ordered Mg<sub>0.5</sub>Zn<sub>0.5</sub>O in #26
functional: PET-OMat-S+D3(BJ) (machine-learned potential)
mean atomic volume: 12.0 Å³ per atom

Zr<sub>3</sub>GeO<sub>8</sub> in #38
functional: PBEsol
remark: doubtful: it includes the strain energy of another functional's geometry
formation energy per atom: -2.96 eV atom⁻¹

ZnMgGeO<sub>4</sub> in #24
functional: HSE06@PBE
calculated min. direct gap: 4.250 eV

B2 YRh in Pm-3m, at 2 GPa
functional: SevenNet-l3i5 (machine-learned potential)
mean atomic volume: 20.0 Å³ per atom
measured: YRh (Pm-3m) at ambient pressure: volume = 19.77 Å³/atom (diffraction)

InGaO3 in Cm, -3% biaxial strain in the (100) plane
functional: PBE
calculated min. direct gap: 1.184 eV
measured: unstrained InGaO3 (β-Ga2O3 type, C2/m): band gap = 3.3 eV (approximate)

ordered Mg<sub>0.2</sub>Zn<sub>0.8</sub>S<sub>0.6</sub>Se<sub>0.4</sub> in #160, (0001) biaxial strain, ε = -1.6%
functional: PBEsol
mean atomic volume: 20.7 Å³ per atom

ordered Ge<sub>0.875</sub>Si<sub>0.125</sub> in #25, (100) biaxial strain, ε = -1.5%
functional: PBEsol
lowest zone-center optical phonon frequency (negative if imaginary): 66.81 cm⁻¹

SnPSe<sub>3</sub> in #14
functional: HSE06@PBE
calculated min. direct gap: 2.090 eV
measured: band gap = 1.73 eV (single crystal)

Al<sub>2</sub>B<sub>2</sub>N<sub>3</sub>As in #160, P = 1 GPa
functional: PBE+D4
density of states within about 0.2 eV of the Fermi energy: 0.098 states/eV per atom

ordered Mg<sub>0.875</sub>Zn<sub>0.125</sub>O in #10, (010) biaxial strain, ε = -1.5%
functional: MACE-MPA-0+D3(BJ) (machine-learned potential)
ΔE vs. the undeformed cell: 4.936 meV/atom
mean in-plane stress σ<sub>∥</sub> (positive = tensile): -5.734 GPa

Bi<sub>2</sub>TlRbO<sub>4</sub> in #5, +2% [100] uniaxial strain
functional: MACE-MPA-0 (machine-learned potential)
ΔE vs. the undeformed cell: 1.161 meV/atom
σ (uniaxial, tension positive): 0.430 GPa

hcp Al, initial structure: hcp
functional: EAM (force field)
G<sub>H</sub>: 19.97 GPa
isotropic Young's modulus in the Voigt–Reuss–Hill (VRH) scheme: 54.39 GPa
total energy with respect to the face-centered cubic phase: 27.79 meV/atom
measured: Al (Fm-3m): shear modulus = 25 GPa (approximate), Young's modulus = 70 GPa (bulk)

MgHf in R-3m
functional: LDA
remark: without LO-TO splitting
ω<sub>max</sub>(Γ): 242 cm⁻¹

K3NiSi4 in Pmmn
functional: PBE
formation energy per atom: -0.06 eV atom⁻¹

Al<sub>3</sub>ScLa<sub>2</sub>O<sub>9</sub> in #65, P = 2 GPa
functional: PBE
mean atomic volume: 10.6 Å³ per atom

ordered Al<sub>1.5</sub>Ga<sub>1.5</sub>N<sub>2</sub>As in #38, P = 5 GPa
functional: PBE
calculated energy gap: 0.00 eV

Ti<sub>2</sub>Si<sub>3</sub>C<sub>5</sub> in #156, +0.8% [1-100] uniaxial strain
functional: HSE03
calculated energy gap: 1.52 eV

Zr<sub>2</sub>HfN<sub>3</sub> in #139
functional: MACE-MPA-0 (machine-learned potential)
bulk elastic modulus: 258 GPa

GeSi11 in Pmm2
functional: PBEsol
a: 3.862 Å
lattice constant b: 11.59 Å
lattice constant c: 5.451 Å
mass density: 2.596 g/cm^3
⟨d<sub>NN</sub>⟩: 2.358 Å
shortest Ge nearest-neighbour distance: 2.390 Å

wurtzite CdS in P63mc
functional: PBE+D3
mean atomic volume: 25.2 Å³ per atom
measured: volume = 25.12 Å³/atom (diffraction)

ordered Sc<sub>0.875</sub>In<sub>0.125</sub>N in #12, (010) biaxial strain, ε = +1%
functional: HSE06
calculated min. direct gap: 1.482 eV

Cu6SbAsS8 in Pm, +2.4% biaxial strain in the (100) plane, other dimensions held
functional: LDA
density of states within about 0.4 eV of the Fermi energy: 0.413 states/eV per atom

ordered Mg<sub>0.25</sub>Hg<sub>0.25</sub>Zn<sub>0.5</sub>S in #156, P3m1 site ordering, fraction of unlike pairs = 20%
functional: r2SCAN
a: 3.931 Å
lattice constant c: 13.05 Å
mass density: 4.600 g/cm^3
⟨d<sub>NN</sub>⟩: 2.386 Å

PtHfS<sub>4</sub> in #10
functional: PET-OMAD-S+D3(BJ) (machine-learned potential)
lowest zone-center optical phonon frequency (negative if imaginary): -72.14 cm⁻¹